DFT results

Calculations on orthorhombic Na$_{2}$W$_{2}$O$_{7}$ (Cmce) with PBE+D3 (remark: D3 may have made this false) yield an atomic volume of 14.7 Å³/atom. Experiment gives it a volume of 14.36 Å³/atom (diffraction). With r²SCAN0, we obtain for K3Cu3Th2S7 (Cmcm) an atomic volume of 23.7 Å³/atom. In the lab, K3Cu3Th2S7 (Pbcn) shows a volume of 23.32 Å³/atom (273 K, diffraction). Calculations on orthorhombic Si$_{2}$ON$_{2}$ (Cmc2$_{1}$) with r²SCAN0 yield an effective isotropic shear modulus μ of 107 GPa, a Young's modulus (isotropic average) of 257 GPa, a polycrystalline Poisson's ratio ν of 0.206, a single-crystal elastic constant C11 of 346 GPa, a single-crystal elastic constant C12 of 88.5 GPa and a single-crystal elastic constant C13 of 57.5 GPa. In the lab, Si2ON2 (Cmc21) shows a shear modulus of 92 GPa (ceramic, hot-pressed), a Young's modulus of 222 GPa (ceramic, hot pressed with 5 wt% MgO, 99% dense) and a Poisson's ratio of 0.2 (ceramic, extrapolated to zero porosity, MgO additive, ultrasonic phase comparison). Calculations on fluorite EuF$_{2}$ with vdW-DF3-opt2 yield a formation energy from the elements of -3.92 eV per atom. Experiment gives it a formation enthalpy of -1188 kJ/mol. Calculations on alpha-BiNbO$_{4}$ with HSE06+D3 yield a formation energy from the elements of -2.14 eV per atom. With MS2, we obtain for orthorhombic NiSO$_{4}$ (Cmcm) a cell parameter a of 5.150 Å, a unit cell dimension b of 7.851 Å and a cell parameter along the c axis of 6.321 Å. When NiSO4 (Cmcm) is measured, a = 5.155, b = 7.842, c = 6.338 Å (diffraction, on the paper's own axes). Calculations on zinc-blende InP (F-43m) with B3LYP yield a highest vibrational frequency at Γ including longitudinal-transverse optical splitting of 331 cm^-1 and a Γ-point LO phonon wavenumber of 331 cm^-1. Measurements on InP (F-43m) find a zone-centre LO phonon of 345 cm⁻¹ (zincblende). Calculations on B1 CdO with B3LYP yield a cell parameter a of 4.763 Å. In experiments on it, a = 4.695 Å (cubic). Calculations on hexagonal Hf$_{5}$Sn$_{3}$ (P6$_{3}$/mcm) with BLYP yield an atomic volume of 23.0 Å³/atom. In experiments on it, the volume is 21.79 Å³/atom (diffraction). Calculations on T′-Nd2CuO4 (I4/mmm) with r²SCAN+D3 (remark: without LO-TO splitting) yield a highest-frequency Γ mode without LO–TO splitting of 519 cm^-1. Experimentally, Nd2CuO4 (I4/mmm) has a highest zone-centre phonon of 511 cm⁻¹ (tetragonal T' structure, single crystal, infrared reflectivity). Calculations on RhGa3 (P42/mnm) with BLYP yield a formation energy from the elements of -0.36 eV per atom. Experimentally, RhGa3 (P42/mnm) has a formation enthalpy of -179 kJ/mol (by direct synthesis calorimetry). Calculations on franklinite (ZnFe$_{2}$O$_{4}$) with r²SCAN0 yield a magnetic moment of 1.43 μB per atom. With vdW-DF3-opt2, we obtain for monoclinic Rb$_{3}$Ta$_{2}$AsS$_{11}$ (Cc) a cell parameter a of 14.447 Å, a unit cell dimension b of 12.728 Å, a cell parameter along the c axis of 9.546 Å and a β angle of 99.31 deg. Calculations on orthorhombic perovskite LaGaO$_{3}$ with r²SCAN+D3 yield an atomic volume of 11.7 Å³/atom. When it is measured, the volume is 11.78 Å³/atom (diffraction). Calculations on tetragonal Na$_{2}$MnGe$_{2}$Se$_{6}$ (I4/mcm) with r2SCAN meta-GGA yield a cell parameter a of 7.872 Å and a cell parameter along the c axis of 19.110 Å. Experimentally, it has a = 7.772, c = 19.077 Å (153 K, diffraction). With rVV10, we obtain for smithsonite (ZnCO$_{3}$) (R-3c) a formation energy from the elements of -1.53 eV per atom. As measured, it has a formation enthalpy of -816 kJ/mol (trigonal). Calculations on cubic SrTiO3 (Pm-3m) with r2SCAN meta-GGA (remark: of the electrons alone, at long wavelengths) yield a refractive index of 2.37 and a birefringence δ of 0.000. In experiments on it, the refractive index is 2.409 (single crystal, at 589 nm, Verneuil boule). In experiments on SrTiO3 (phase not stated), the size of the birefringence is 0.001 (single crystal, 99% 18O-substituted, ferroelectric, approximate low-temperature maximum, zero field, rotating analyzer). Calculations on cubic perovskite CsCaCl$_{3}$ (Pm-3m) with GGA-PBEsol yield a formation energy from the elements of -2.35 eV per atom. With optB86b-vdW, we obtain for vysotskite (PdS) a cell parameter a of 6.466 Å and a cell parameter along the c axis of 6.638 Å. Experimentally, it has a = 6.443, c = 6.623 Å (tetragonal). Calculations on ZrS3 (P21/m) with GGA-PBEsol yield an atomic volume of 20.6 Å³/atom. Calculations on bcc Ta with RPBE yield an effective isotropic shear modulus μ of 63.1 GPa, a Young's modulus (isotropic average) of 170 GPa, a polycrystalline Poisson's ratio ν of 0.349, a single-crystal elastic constant C11 of 253 GPa, a single-crystal elastic constant C12 of 156 GPa and a single-crystal elastic constant C13 of 156 GPa. Experiment gives it a shear modulus of 69.2 GPa (bcc), a Young's modulus of 186 GPa (wire), a Poisson's ratio of 0.342 (fiber), a C11 of 267 GPa (bcc) and a C12 of 156 GPa (single crystal, 298 K). Calculations on zircon LuVO$_{4}$ with PBE+D3 yield a calculated direct band gap of 2.91 eV. Measurements on it find a band gap of 3.79 eV (normal-incidence reflectance maximum). With GGA-PBE, we obtain for bismuthinite (Bi2S3) (Pnma) a formation energy from the elements of -0.35 eV per atom. Experimentally, it has a formation enthalpy of -143.1 kJ/mol (bismuthinite). With HSEsol, we obtain for AlN (F-43m) a calculated direct band gap of 5.65 eV. In the lab, AlN (F-43m) shows a smallest direct gap of 5.93 eV (film, spectroscopic ellipsometry). Calculations on BaLa2ZnO5 (I4/mcm) with r²SCAN+rVV10 yield a formation energy from the elements of -3.13 eV per atom. Calculations on alpha-Cd$_{3}$As$_{2}$ (I4$_{1}$/acd) with rev-vdW-DF2 yield a formation energy from the elements of -0.06 eV per atom. Experiment gives it a formation enthalpy of -41.8 kJ/mol, or -0.0866 eV/atom (298.15 K). With B3LYP, we obtain for triclinic Hg$_{7}$InS$_{6}$Cl$_{5}$ (P-1) (remark: it relaxed far from the starting structure) a calculated E$_{gap}$ of 2.65 eV. Experiment gives Hg7InS6Cl5 (triclinic) a band gap of 2.54 eV. With SCAN, we obtain for sulvanite Cu$_{3}$NbS$_{4}$ a formation energy from the elements of -0.70 eV per atom. With r²SCANh, we obtain for BN (F-43m) a cell parameter a of 3.602 Å. Experiment gives it a = 3.615 Å (zincblende, 298 K). Calculations on CePO4 (P21/c) with GGA-PBEsol yield an atomic volume of 12.4 Å³/atom. As measured, it has a volume of 12.48 Å³/atom (diffraction). Calculations on alpha-BeCl$_{2}$ (Ibam) with vdW-DF3-opt2 yield a formation energy from the elements of -1.60 eV per atom. In experiments on it, the formation enthalpy is -490.8 kJ/mol (orthorhombic, 298 K). With optB88-vdW, we obtain for Ti3GeC2 (P63/mmc) (remark: the same as without the splitting, since it is a metal in optB88-vdW) a highest vibrational frequency at Γ including longitudinal-transverse optical splitting of 659 cm^-1.